DFT results

compound & space group & functional & bulk modulus [GPa] & experimental value \\
\hline
tetragonal TaIr3Al2 & P4/mmm, tetragonal & SG4 & 271 & - \\
CsK2TlCl4 & P2/m & DFT-PBEsol & 18 & - \\
orthorhombic niobium disilicide & Cmcm, orthorhombic & PET-MAD-S 1.6 (machine-learned potential) & 157 & NbSi2 (P6222): bulk modulus = 191.5 GPa (single crystal, resonant ultrasound spectroscopy) \\
cubic strontium hexaboride & Pm-3m, cubic & DFT (LDA) & 161 & - \\